Calculated properties

Al<sub>2</sub>PSb (R3m, No. 160), under uniaxial strain of +0.75% in the [0001] direction; hybrid DFT (HSE06); computed band-gap energy 0.98 eV
Ti<sub>2</sub>Si<sub>3</sub> (P6<sub>3</sub>/mmc, No. 194); r²SCAN+rVV10; ΔH<sub>f</sub> -0.41 eV atom⁻¹
V<sub>2</sub>RhC (P6<sub>3</sub>/mmc, No. 194); DFT-PBEsol (remark: without LO-TO splitting); ω<sub>max</sub>(Γ) 730 cm^-1
pyrite-type silica (Pa-3, No. 205), at a pressure of 3 GPa; DFT (r2SCAN); minimum optical phonon frequency ω<sub>min</sub> at the Γ point (imaginary modes negative) 347.3 cm^-1; average electronic part of the relative permittivity 3.719; orientationally averaged refractive index in the long-wavelength limit 1.928; birefringence Δn (n<sub>e</sub> − n<sub>o</sub>) 0.000; vs experiment: SiO2 (amorphous) at ambient pressure: electronic permittivity = 2.13 (293 K, square of refractive index), refractive index = 1.46 (infrared); SiO2 (quartz, P3121) at ambient pressure: size of the birefringence = 0.009 (approximate value)
Mg<sub>2</sub>SSe (R-3m, No. 166), (0001) in-plane biaxial strain of -1%; evGW0@r²SCAN; computed min. direct gap 4.485 eV
TiW<sub>2</sub>N<sub>3</sub> (P6<sub>3</sub>mc, No. 186), at the lattice parameters of TiNb<sub>2</sub>N<sub>3</sub>; hybrid DFT (HSE06); average DOS within approximately ±0.4 eV of the Fermi level 0.408 states/eV per atom
HfSiO<sub>4</sub> (hafnium silicate) (I4<sub>1</sub>/amd, No. 141); vdW-DF3-opt2; atomic volume 10.8 Å^3/atom; vs experiment: volume = 10.73 Å³/atom (diffraction)
Mg5STe4 (R3m); PET-MAD-S 1.6 (machine-learned potential); minimum optical phonon frequency ω<sub>min</sub> at the Γ point (imaginary modes negative) 25.81 cm^-1; κ<sub>l</sub>,avg (300 K) 7.729 W/mK; κ<sub>L</sub> perpendicular to c at 300 K 8.684 W/mK; Tr(κ<sub>L</sub>)/3 at 300 K with zero isotopic mass variance 8.029 W/mK
LaYV<sub>2</sub>O<sub>8</sub> (I-4, No. 82), (100) in-plane biaxial strain of -3%; optB88-vdW; computed min. direct gap 2.835 eV
Li<sub>12</sub>Sb<sub>3</sub>As (Pm-3m, No. 221); hybrid DFT (HSE06); computed band-gap energy 1.27 eV
Lu<sub>4</sub>PAsBi<sub>2</sub> (P2/m, No. 10); DFT (r2SCAN); average DOS within approximately ±0.2 eV of the Fermi level 0.156 states/eV per atom
AgBiS<sub>2</sub> (silver bismuth sulfide) (P-4m2, No. 115); DFT (r2SCAN) (remark: without LO-TO splitting); ω<sub>max</sub>(Γ) 234 cm^-1
MnCo (Pmma, No. 51), +1% (001) biaxial strain, out-of-plane dimension fixed; DFT (r2SCAN); average distance from each atom to its closest neighbor 2.410 Å; distance from cobalt to the closest atom in its first coordination shell 2.412 Å; longest Co bond length in the first coordination shell 2.469 Å
In<sub>2</sub>Si<sub>2</sub>O<sub>7</sub> (indium disilicate) (C2/m, No. 12), under uniaxial strain of -1.6% in the [010] direction; DFT-PBEsol; energy difference ΔE with respect to the unstrained lattice 1.232 meV atom⁻¹; uniaxial tensile stress (negative in compression) -2.034 GPa
Mg2PbS3 (P-3m1); PET-OMAD-S (machine-learned potential); minimum optical phonon frequency ω<sub>min</sub> at the Γ point (imaginary modes negative) 72.35 cm^-1; κ<sub>l</sub>,avg (300 K) 2.391 W/mK; κ<sub>L</sub> perpendicular to c at 300 K 2.591 W/mK; lattice thermal conductivity κ<sub>L</sub> along c at 300 K 1.990 W/mK; Tr(κ<sub>L</sub>)/3 at 300 K with zero isotopic mass variance 2.407 W/mK
Y<sub>2</sub>CuAl<sub>3</sub> (Cm, No. 8); vdW-DF3-opt2; atomic volume 20.0 Å^3/atom